Computed values

Task: estimate the r2SCAN meta-GGA result for Nb2Co4Al3 (P-3m1).
Answer: density of states within about 0.2 eV of the Fermi level 0.433 states/eV per atom, spin polarisation near the Fermi level 26.83 %, shear modulus (Hill average) 85.69 GPa, Young's modulus (Hill average) 221.2 GPa, elastic constant C11 309.9 GPa and elastic constant C12 108.0 GPa

Task: estimate the HSE06 hybrid DFT result for Hg2GeTe4 (I-4).
Answer: computed smallest direct gap 0.830 eV
In the lab, it shows a band gap of 0.4 eV (polycrystal, Goldsmid-Sharp estimate from the measured Seebeck maximum).

Task: estimate the DFT-LDA result for Ni3Sn-type Mn3Sn (at a pressure of 2 GPa).
Answer: net magnetic moment 2.3 μB/atom

Q: What does MACE-MPA-0 (machine-learned potential) give for Fe2Ni9Pt (#123)?
A: The volume is 12 Å³/atom.